DFT results

According to GGA-PBE, the (100) surface of NiSi2 [I4/mcm] (5.5 Å film) has a calculated band gap of 0.00 eV.
At the PET-OMat-S (machine-learned potential) level, the Al_Ru× defect in B2 ruthenium monoaluminide [No. 221] (Ru-rich limit, 32-atom supercell) shows a formation energy of 1.35 eV.
According to GGA-PBEsol, the (010) surface of ZrTiSi4 [Amm2] (9.0 Å film) has a density of states within about 0.2 eV of the Fermi level of 0.497 states/eV per atom.
At the DFT-LDA level, the (11-20) facet of rhombohedral InF3 (indium trifluoride) [No. 167] (10.8 Å thick layer) (remark: doubtful: it includes the strain energy of another functional's geometry) shows a surface energy of 0.88 J/m2.
At the revTPSS level, monoclinic HfGe2Si3N8 [No. 8] (remark: doubtful: it includes the strain energy of another functional's geometry) shows a formation energy of -0.64 eV/atom.
According to GGA-PBEsol, the (010) surface of Ga3AlP2As2 [Cm] (3.9 Å film) has a surface energy of 0.64 J/m2.
At the GGA-PBEsol level, the Ge_As defect (next to 1 Al and 3 Ga) in monoclinic Ga2AlSbAs2 [No. 8] (25% Ge substitution) shows a calculated widest gap near the Fermi level of 0.430 eV and a calculated gap between filled and empty levels of 0.000 eV.
At the GGA-PBEsol level, the N_O defect (next to 1 Al and 2 Ga) in monoclinic GaAlO3 [No. 4] (8.33% N substitution) shows a calculated widest gap near the Fermi level of 2.360 eV and a calculated gap between filled and empty levels of 0.740 eV. As measured, GaAlO3 (alloy, R-3c) has a band gap of 6.45 eV (film, XPS energy-loss onset).
According to DFT-LDA, a cubic PdMg3(111) slab [No. 221] (12.0 Å thick layer) (remark: doubtful: it includes the strain energy of another functional's geometry) has a surface energy of 1.04 J/m2.
According to PET-OMat-S (machine-learned potential), tetragonal Mn2FeNi [No. 99] has a formation energy of 0.01 eV/atom.
According to GGA-PBEsol, a C49 hafnium disilicide(001) slab [No. 63] (9.1 Å thick layer) (remark: doubtful) has a density of states within about 0.2 eV of the Fermi level of 0.291 states/eV per atom.
At the GGA-PBE level, the (010) surface of Co2Si [Pnma] (7.4 Å film) shows a mean distance to the nearest neighbour of 2.306 Å, a distance between the film's outermost nuclei of 5.738 Å and a shortest distance between two atoms of 2.272 Å.
At the GGA-PBEsol level, mixed-valence perovskite CsAuI3 shows a formation energy of -0.91 eV/atom.
According to PET-OMat-S (machine-learned potential), cubic Nb3Sn (niobium-three-tin) [No. 221] has a formation energy of -0.09 eV/atom. Measurements on NbSn0.3333 (alloy, Pm-3n) find a formation enthalpy of -21.59 kJ/mol, or -0.1678 eV/atom (298 K, Knudsen effusion mass spectrometry at high temperature).
At the revPBE+D3(BJ) level, monoclinic MgSiO3 (magnesium metasilicate) [No. 12] (remark: doubtful: it includes the strain energy of another functional's geometry) shows a formation energy of -2.53 eV/atom. Experiment gives MgSiO3 (enstatite, Pbca) a formation enthalpy of -1547.8 kJ/mol (298 K).
According to PBE+D3(BJ), monoclinic NbW3Se3STe4 [No. 6] has a density of 8.959 g/cm³, a mean distance to the nearest neighbour of 2.578 Å, a lattice constant a of 5.860 Å, a lattice constant b of 3.399 Å, a lattice constant c of 13.25 Å and a β of the conventional cell of 91.10 °.
According to HSE06@PBE, cubic Zn3CdTe4 [No. 215] has a calculated band gap of 2.11 eV.
According to BLYP, tetragonal Sr2TiSnO6 [No. 123] has a calculated band gap of 1.97 eV.
According to r2SCAN meta-GGA, Ga2AlPAs2 [Cm] has a calculated band gap of 1.76 eV.
According to revPBE, a wurtzite boron nitride(11-20) slab (5.1 Å thick layer) has an ionization energy of 6.44 eV.
According to HSE06 hybrid DFT, rhombohedral AlInGa2S6 [No. 146] (remark: doubtful: it includes the strain energy of another functional's geometry) has an energy of mixing from InGaS3 and AlGaS3 in the R3c structure of 1.628 meV/atom.
According to SCAN, MoSi2-type Hf2Cu [I4/mmm] has a density of states within about 0.4 eV of the Fermi level of 0.558 states/eV per atom.
At the HSE06 hybrid DFT level, a 3C-carborundum(110) slab (7.7-Å-thick slab passivated with hydrogen) shows an electron affinity of 2.74 eV.
According to PET-OMAD-S (machine-learned potential), the v_Mo× defect in trigonal TiMoC [No. 156] (27-site supercell, all Δμ = 0 relative to the elemental phases) has a formation energy of 4.30 eV.
At the GGA-PBEsol level, the (11-20) facet of rhombohedral CdSnAs2 (cadmium tin diarsenide) [No. 166] (4.0 Å thick layer) shows a calculated band gap of 1.14 eV. When bulk CdSnAs2 (chalcopyrite, I-42d) is measured, the band gap is 0.26 eV (0 K).
According to GGA-PBE, layered perovskite Sr2VO4 has a net magnetic moment of 0.12 μB/atom.
According to r2SCAN+D3(BJ), a 2D form of monoclinic SnPtS2Se2 [No. 10] (1-layer) has a mean distance to the nearest neighbour of 2.465 Å, a height between the outermost atoms of 2.886 Å, a lattice constant a of 3.676 Å and a lattice constant b of 6.355 Å.
At the PET-OMAD-S (machine-learned potential) level, rhombohedral Cd8Se4Te3S [No. 160] shows a volume of 29.9 Å³/atom.
According to LDA (VWN), a slab model of the (110) surface of IrAl (approximately 11 Å thick, with W on the outermost Al sites) has a density of states within about 0.2 eV of the Fermi level of 0.660 states/eV per atom.
According to SevenNet-l3i5 (machine-learned potential), Zn2SnSiO6 [R3] has a transverse speed of sound in a polycrystal of 3.918 km/s and an elastic Debye temperature of 600.4 K.
At the GGA-PBEsol level, tetragonal Fe2Co3Ga [No. 123] shows a calculated band gap of 0.00 eV.
According to vdW-DF-cx, a hexagonal ZrTiN2(11-20) slab [No. 187] (9.1 Å thick layer) has a calculated band gap of 0.00 eV.